compound; symmetry; case; functional; remark; result; measured
YCo2Zn10; C2/m; neutral Zn-on-Co antisite, 26-atom cell, from the pure elements; r2SCAN+rVV10; -; E_form -0.02 eV; -
Ra₂ZrSnO₆; Fm3̄m, No. 225; -; RS-DDH; -; "calculated widest gap in the density of states around E_F 6.116 eV; calculated highest occupied to lowest unoccupied eigenvalue gap 6.116 eV"; -
ordered Hg₀.₅Zn₀.₅Se; Cm, No. 8; (010) face, 6.2 Å film; HISS; doubtful: it includes the strain energy of another functional's geometry; γ_surf 0.31 J/m²; -
ordered W₀.₅Mo₀.₅S₁.₅Se₀.₅; -; neutral antisite S on the W sublattice in a sheet, 36-atom cell, from the pure elements; r²SCAN; -; E_form 6.00 eV; -
Mg2Cd3S3Se2; Imm2; As substituting for S (site 2 of 3), 1 in 9; GGA-PBEsol; -; "calculated widest gap in the density of states around E_F 1.020 eV; calculated highest occupied to lowest unoccupied eigenvalue gap 0.000 eV"; -
D019 WIr₃; -; -; r²SCAN; -; "lattice parameter a 5.506 angstrom; length of lattice vector c 4.400 angstrom"; a = 5.496, c = 4.39 Å (diffraction)
La₃ScO₆; Cmc2₁, No. 36; H substitutional on O (site 1 of 4), 1 in 24; RS-DDH; -; "total magnetic moment per cell 1 Bohr magnetons; largest local spin magnetic moment μ_spin 0.142 Bohr magnetons"; -
MgLaPdAg; R3m, No. 160; (112̄0) face, 7.0 Å film; GGA-PBEsol; -; γ_surf 1.00 J/m²; -
CoAsS; Pca21; (010) surface, 11.0 Å film; HSE; -; conduction band minimum below the vacuum level 4.50 eV; -
Te₃As₄; R3̄m, No. 166; P substitutional on As (3-fold site), 1 in 16; SevenNet-0 (machine-learned potential); doubtful: it includes the strain energy of another functional's geometry; substitutional energy 0.37 eV; -
Nb2C; Pnma; (010) surface, 6.1 Å film; r2SCAN+SOC; -; electronic DOS in a window of about ±0.2 eV centered on the Fermi energy 0.735 states/eV per atom; -
CaPdZn₂Ge; Imm2, No. 44; (100) face, 6.2 Å film; r²SCAN; -; "nearest-neighbor distance averaged over all atoms 2.572 angstrom; slab thickness between the outermost nuclei 4.753 angstrom; minimum distance between any two atoms 2.384 angstrom"; -
PtPdTe₃Se; -; 2D form; r2SCAN+rVV10; -; "lattice parameter a 3.948 angstrom; distance between the outermost atomic planes 8.051 angstrom"; -
NaTaN₂; I4̄2d, No. 122; (110) face, 11.3 Å film; HISS; -; conduction band minimum below the vacuum level 2.34 eV; -
Ru2Co3Ni2; Cm; neutral Ni vacancy (next to 6 Co, 2 Ni and 4 Ru), 28-atom cell; HISS; doubtful: the cells may be in different spin or electronic states, so their differences needn't come from the stated change; "electronic DOS in a window of about ±0.4 eV centered on the Fermi energy 0.280 states/eV per atom; spin polarization around the Fermi energy -26.02 %; total magnetic moment per cell 44.84 Bohr magnetons; largest local spin magnetic moment μ_spin 2.337 Bohr magnetons"; -
Y₂CrMoCSi₂; Cm, No. 8; -; HSE; doubtful: it includes the strain energy of another functional's geometry; E_form -0.50 eV per atom; -
ZrNiSi; P4/nmm, No. 129; (001) face, 19.0 Å film; r²SCAN; -; γ_surf 1.78 J/m²; -
GaB₄P₄Sb; I4̄, No. 82; -; PET-OMAD-S (machine-learned potential); -; bulk modulus B_0 131 GPa; -
TiVPt₆; P4/mmm, No. 123; Cu substitutional on Pt (next to 8 Pt and 4 V), 1 in 24; r²SCAN; -; "electronic DOS in a window of about ±0.4 eV centered on the Fermi energy 0.613 states/eV per atom; spin polarization around the Fermi energy 49.27 %; total magnetic moment per cell 6.492 Bohr magnetons; largest local spin magnetic moment μ_spin 1.814 Bohr magnetons"; -
TiCuSn₄; P4/mcc, No. 124; Nb substitutional on Ti, 1 in 4; r²SCAN; -; substitutional energy 0.20 eV; -
MgMnAu₂; Fm3̄m, No. 225; -; GGA-PBEsol; -; lowest zone-center optical phonon frequency (negative if imaginary) 76.96 1/cm; -
LiHg2AlSe4; I-4; Zn substituting for Hg (site 1 of 2), 1 in 10; GGA-PBEsol; -; substitutional energy -0.90 eV; -
ZrNbMn₄; P3̄m1, No. 164; -; r²SCAN; doubtful: the cells may be in different spin or electronic states, so their differences needn't come from the stated change; "electronic DOS in a window of about ±0.4 eV centered on the Fermi energy 0.855 states/eV per atom; Hill shear modulus 92.62 GPa; modulus of elasticity (Hill average) 206.0 GPa; second-order elastic constant C11 226.9 GPa; second-order elastic constant C12 11.66 GPa; second-order elastic constant C13 28.30 GPa"; -
In3Ga2As5; C2; (100) surface, 14.0 Å film; LDA; doubtful: it includes the strain energy of another functional's geometry; γ_surf 1.02 J/m²; -
ordered Ga₀.₈Al₀.₂Sb; Cm, No. 8; neutral Ga-site vacancy (site 2 of 4), 30-atom cell, from the pure elements; MACE-MPA-0 (machine-learned potential); -; E_form 1.47 eV; -
AgCu7; I4/mmm; (100) surface, 9.1 Å film; LDA; doubtful: it includes the strain energy of another functional's geometry; γ_surf 1.77 J/m²; -
MgRh₃Zn₂O₈; R3̄m, No. 166; neutral antisite Mg on the Rh sublattice, 28-atom cell; HSE; -; electronic DOS in a window of about ±0.4 eV centered on the Fermi energy 0.253 states/eV per atom; -
ordered MgZr₀.₇₅Ti₀.₂₅O₃; P1̄, No. 2; -; r²SCAN; -; V/N 11.0 Å³ per atom; -
Y₂IrRh; P4/mmm, No. 123; Au substitutional on Rh, 1 in 8; TASK; -; electronic DOS in a window of about ±0.4 eV centered on the Fermi energy 0.389 states/eV per atom; -
Ta2NbW5; I4/mmm; (100) surface, 4.5 Å film; r²SCAN; -; electronic DOS in a window of about ±0.2 eV centered on the Fermi energy 1.179 states/eV per atom; -
InAl4PAs4; Imm2; neutral H interstitial, 50-atom cell, from the pure elements; LDA; doubtful: it includes the strain energy of another functional's geometry; E_form 1.41 eV; -
Ti2TaRu4Al; P4/mmm; -; SG4; -; electronic DOS in a window of about ±0.4 eV centered on the Fermi energy 0.206 states/eV per atom; -